Simulation summary

## Co3TeO6 (cobalt orthotellurate) in R3
PET-OMat-S (machine-learned potential) results
remark: not the ground state
elastic stiffness constant C44: 47.25 GPa

## HfV5CN5 in P3m1
GFN1-xTB (tight binding) results
elastic stiffness constant C44: 70.01 GPa

## Sc2YAlO6 in P-6m2
MACE-MPA-0 (machine-learned potential) results
elastic stiffness constant C44: 68.08 GPa
polycrystalline Poisson's ratio ν (Hill average): 0.351
aggregate compressional wave velocity V_P: 7.223 km/s
S-wave velocity of the polycrystalline material: 3.462 km/s
Θ_D (elastic): 497.4 K

## HgCdSTe in P3m1
MACE-MPA-0 (machine-learned potential) results
elastic stiffness constant C44: 11.77 GPa

## MgGeSSe in R3m
PET-MAD-S 1.6 (machine-learned potential) results
elastic stiffness constant C44: 22.46 GPa

## PtNiSi in P63/mmc
PET-OMat-S (machine-learned potential) results
elastic stiffness constant C44: 71.17 GPa

## MgHgSe2 in P-4m2, on the lattice of CdHgSe2
CHGNet 0.3.0 (machine-learned potential) results
elastic stiffness constant C44: 4.86 GPa
polycrystalline Poisson's ratio ν (Hill average): 0.436
aggregate compressional wave velocity V_P: 2.819 km/s
S-wave velocity of the polycrystalline material: 0.946 km/s
Θ_D (elastic): 102.8 K

## Mn3Si (trimanganese silicide) in Pm-3m, same cell size and shape as Ni3Si
PBEsol results
elastic stiffness constant C44: 191.9 GPa
highest spin magnetic moment among all atomic sites: 1.493 μ_B
polycrystalline Poisson's ratio ν (Hill average): 0.365
observed: unstrained Mn3Si (Heusler type, Fm-3m): ordered moment 2 μB (for Mn, Mn I site, approximate)

## BaCl2 (barium dichloride) in P-62m
PET-OMat-S+D3(BJ) (machine-learned potential) results
elastic stiffness constant C44: 16.82 GPa
polycrystalline Poisson's ratio ν (Hill average): 0.315
aggregate compressional wave velocity V_P: 3.766 km/s
S-wave velocity of the polycrystalline material: 1.956 km/s
Θ_D (elastic): 211.5 K

## Ga5Al2PAs6 in R3m
GFN1-xTB (tight binding) results
elastic stiffness constant C44: 26.91 GPa
polycrystalline Poisson's ratio ν (Hill average): 0.273
empirically estimated Vickers hardness: 4.367 GPa
aggregate compressional wave velocity V_P: 4.527 km/s
S-wave velocity of the polycrystalline material: 2.528 km/s
Θ_D (elastic): 294.0 K

## NbSiC2 in P-4m2
PET-OMat-S (machine-learned potential) results
elastic stiffness constant C44: 31.30 GPa

## SnSi2Ge3 in P3m1
PET-OMat-S (machine-learned potential) results
elastic stiffness constant C44: 35.00 GPa
polycrystalline Poisson's ratio ν (Hill average): 0.231
empirically estimated Vickers hardness: 5.867 GPa
aggregate compressional wave velocity V_P: 4.995 km/s
S-wave velocity of the polycrystalline material: 2.956 km/s
Θ_D (elastic): 335.9 K

## Zr4AlN3 in P63/mmc
PET-OMat-S (machine-learned potential) results
elastic stiffness constant C44: 116.9 GPa
polycrystalline Poisson's ratio ν (Hill average): 0.238
aggregate compressional wave velocity V_P: 7.089 km/s
S-wave velocity of the polycrystalline material: 4.158 km/s
Θ_D (elastic): 564.8 K

## InYN2 in I41/amd
SevenNet-l3i5 (machine-learned potential) results
elastic stiffness constant C44: 87.78 GPa
polycrystalline Poisson's ratio ν (Hill average): 0.266
aggregate compressional wave velocity V_P: 6.035 km/s
S-wave velocity of the polycrystalline material: 3.407 km/s
Θ_D (elastic): 468.0 K

## Au (gold)
PBE results
elastic stiffness constant C44: 27.17 GPa
polycrystalline Poisson's ratio ν (Hill average): 0.436
aggregate compressional wave velocity V_P: 3.024 km/s
S-wave velocity of the polycrystalline material: 1.020 km/s
Θ_D (elastic): 132.0 K
observed: C44 45.4 GPa (single crystal, 0 K), Poisson's ratio 0.42 (fcc), longitudinal speed of sound 3240 m/s (293 K, hard drawn), transverse speed of sound 1.2 km/s (polycrystal, 295 K), Debye temperature 165 K (fcc, 0 K, calorimetric)

## Ni2SeO in P4/mmm
CHGNet 0.3.0 (machine-learned potential) results
elastic stiffness constant C44: 15.48 GPa
polycrystalline Poisson's ratio ν (Hill average): 0.360

## zinc-blende CdTe in F-43m
PBE results
elastic stiffness constant C44: 19.20 GPa
observed: C44 20.4 GPa (cubic)

## Re3WS4Te4 in R3m
PET-MAD-S 1.6 (machine-learned potential) results
elastic stiffness constant C44: 30.66 GPa
polycrystalline Poisson's ratio ν (Hill average): 0.294
aggregate compressional wave velocity V_P: 3.688 km/s
S-wave velocity of the polycrystalline material: 1.991 km/s
Θ_D (elastic): 237.8 K

## Sc2BiO4I in P4/mmm
MACE-MPA-0 (machine-learned potential) results
elastic stiffness constant C44: 9.94 GPa

## AlGaAsSb in P3m1
PET-MAD-S 1.6 (machine-learned potential) results
elastic stiffness constant C44: 27.75 GPa

## Zn2CuO3 in P3m1
MACE-MPA-0 (machine-learned potential) results
elastic stiffness constant C44: 22.39 GPa

## In3BP4 in R3m
PET-OMAD-S (machine-learned potential) results
elastic stiffness constant C44: 29.44 GPa

## Co4PtRuSi6 in I-42m
PET-OMat-S (machine-learned potential) results
elastic stiffness constant C44: 34.31 GPa

## La6AlPb in P4/mmm
PET-OMat-S (machine-learned potential) results
elastic stiffness constant C44: 25.02 GPa